DFT results

We ran PBE on an atomically thin sheet of 1T-HfSe$_{2}$ (space group P$\bar{3}$m1, no. 164) (1-layer slab) and found that its conduction band minimum below the vacuum level is 4.95 eV.

When Al$_{3}$GaTe$_{3}$Se (space group Immm, no. 71) is calculated with SevenNet-l3i5 (machine-learned potential), the B$_{0}$ is 43 GPa.

When a sheet of InS (space group P-6m2) (1 layer) is calculated with r²SCAN+D3(BJ), the valence band maximum below the vacuum level is 6.70 eV.

We ran PBEsol on SnGeSSe (space group R3m, no. 160) and found that its lattice parameter along the a axis is 3.982 angstrom and its c-axis length is 19.93 angstrom.

We ran HSE06@PBE on SnGe$_{2}$O$_{6}$ (space group C2, no. 5) and found that its computed bandgap is 4.38 eV.

We ran PBE on a Pd$_{Co}$ center in Fe$_{3}$Co intermetallic (space group P4/mmm, no. 123) (dopant: Pd, 12.5%) and found that its lattice parameter along the a axis is 4.060 angstrom, its c-axis length is 2.855 angstrom, its avg. dopant–NN distance (8 neighbors) is 2.552 angstrom and its ΔV$_{atom}$/V$_{atom}$ is 1.687 %.

We ran LAK on face-centered cubic Ru and found that its electronic density of states near the Fermi level (within about 0.4 eV) is 1.137 states/eV per atom, its intraband plasma frequency ω$_{p}$ (isotropic average) is 10.37 eV and its bulk resistivity × MFP, directional mean is 3.597 10⁻¹⁶ Ω m². In experiments on Ru (P63/mmc), the product of resistivity and mean free path is 5.06 10⁻¹⁶ Ω m² (film, by Fuchs' model, Fuchs-Sondheimer fit of resistivity against thickness).

We ran PET-OMAD-S (machine-learned potential) on tantalum niobium carbide (Ta$_{2}$NbC$_{3}$) (space group I4/mmm, no. 139) (remark: without LO-TO splitting) and found that its highest-frequency Γ mode without LO–TO splitting is 636 cm^-1.

We ran PBEsol on a (100)-oriented surface of AuCuAl$_{4}$ intermetallic (space group I422, no. 97) (12.3 Å thick layer) and found that its work function φ is 4.37 eV.

When a Pd$_{Cu}$ center in C16 Al$_{2}$Cu (1 of 8 replaced) is calculated with SCAN (remark: doubtful: it includes the strain energy of another functional's geometry), the substitution energy is -1.30 eV.

When InGa2P2As (space group Cm) is calculated with PBEsol, the B$_{0}$ is 73 GPa.

When a neutral In-on-Al antisite (4-fold site) in InAlO3 (space group P1) (30-atom cell) is calculated with r²SCAN, the average nearest-neighbor outward relaxation at the defect site is 0.236 angstrom and the greatest distance moved by any host atom is 0.266 angstrom.

We ran PBEsol on Si3GeS4Se4 (space group P1) (remark: doubtful) and found that its harmonic average of the effective mass of holes over crystal directions is 0.516 m₀.

When a neutral V$_{Sn}$ center in tetragonal rutile SnO$_{2}$ (24-atom supercell) is calculated with PBE+D3(BJ), the total spin moment m$_{s}$ of the cell is 3.997 μ_B and the maximum local spin moment is 0.406 μ_B.

When WAlBi intermetallic (space group I4mm, no. 107) is calculated with PET-MAD-S 1.6 (machine-learned potential), the elastic stiffness c44 is 90.45 GPa, the Poisson's ratio (Voigt–Reuss–Hill average) is 0.225, the v$_{L}$ (polycrystal) is 4.280 km s⁻¹, the transverse elastic wave velocity in the polycrystal is 2.549 km s⁻¹ and the Debye characteristic temperature from elastic data is 316.6 K.

When a neutral V$_{P}$ center in In$_{2}$AlPAs$_{2}$ (space group Cm, no. 8) (relative to the pure elements, supercell of 36 atoms) is calculated with PBE, the E$_{form}$ is 2.71 eV.

We ran PBE on a (100)-oriented surface of RhPd$_{2}$ intermetallic (space group C2/m, no. 12) (20.2 Å thick layer) and found that its work function φ is 5.25 eV.

When a (11$\bar{2}$0)-oriented surface of tungsten molybdenum carbide (WMo$_{2}$C$_{3}$) (space group P$\bar{6}$m2, no. 187) (5.8 Å thick layer) is calculated with LDA, the surface energy γ is 4.08 J/m2.

When a PbAs$_{2}$O$_{6}$(11$\bar{2}$0) slab (space group P$\bar{3}$1m, no. 162) (10.0 Å thick layer) is calculated with PBE, the computed bandgap is 2.80 eV.

When Cs$_{2}$PtClF$_{5}$ (space group I4mm, no. 107) is calculated with r²SCAN, the volume is 22.1 Å3/atom.

We ran HSE06 on a sheet of Sb4S3Te3 (remark: doubtful) and found that its conduction band minimum below the vacuum level is 4.10 eV.

When a TiSi2-type TiGe$_{2}$(010) slab (10.8 Å thick layer) is calculated with PBE, the work function φ is 4.54 eV.

When Na9SbP2 (space group Immm) is calculated with PBEsol (remark: doubtful), the harmonic average of the effective mass of holes over crystal directions is 0.198 m₀.

We ran LDA on an ordered Ta$_{0.5}$Nb$_{0.5}$B(010) slab (space group Amm2, no. 38) (6.5 Å thick layer) and found that its electronic density of states near the Fermi level (within about 0.2 eV) is 0.669 states/eV per atom.

When a rock salt AgI(110) slab (8.5 Å thick layer) is calculated with LDA, the valence band maximum below the vacuum level is 5.18 eV.

We ran PBEsol on barium strontium chloride (Ba$_{2}$SrCl$_{6}$) (space group P$\bar{6}$2m, no. 189) and found that its formation energy from the elements is -2.62 eV atom⁻¹.

When a (10$\bar{1}$0)-oriented film of cadmium telluride (CdTe) (about 12 Å thick, with sulfur in place of the outermost tellurium) is calculated with PBE0@PBE, the valence band maximum below the vacuum level is 6.39 eV.

When the (110) surface of RuNi (space group P4/mmm) (9.2 Å film) is calculated with SevenNet-l3i5 (machine-learned potential), the surface energy γ is 2.24 J/m2.

We ran MACE-MPA-0+D3(BJ) (machine-learned potential) on Bi$_{5}$SbSeTe$_{8}$ (space group Cm, no. 8) and found that its B$_{0}$ is 37 GPa.

We ran PBEsol on a neutral V$_{In}$ center (next to 3 As and 1 P) in In$_{3}$PAs$_{2}$ (space group Imm2, no. 44) (30-atom supercell) and found that its average nearest-neighbor outward relaxation at the defect site is -0.373 angstrom and its greatest distance moved by any host atom is 0.455 angstrom.

When a Zn$_{Ga}$ center in luzonite-type Ga$_{0.75}$In$_{0.25}$P (space group P$\bar{4}$3m, no. 215) (1 of 12 replaced) is calculated with PBEsol (remark: doubtful), the substitution energy is 0.79 eV.

When a Zr$_{Ti}$ center in titanium tin selenide (TiSnSe$_{4}$) (space group P$\bar{3}$m1, no. 164) (1 of 4 replaced) is calculated with PBE+D3(BJ), the lattice parameter along the a axis is 3.710 angstrom, the c-axis length is 11.90 angstrom, the avg. dopant–NN distance (6 neighbors) is 2.684 angstrom and the ΔV$_{atom}$/V$_{atom}$ is 1.988 %.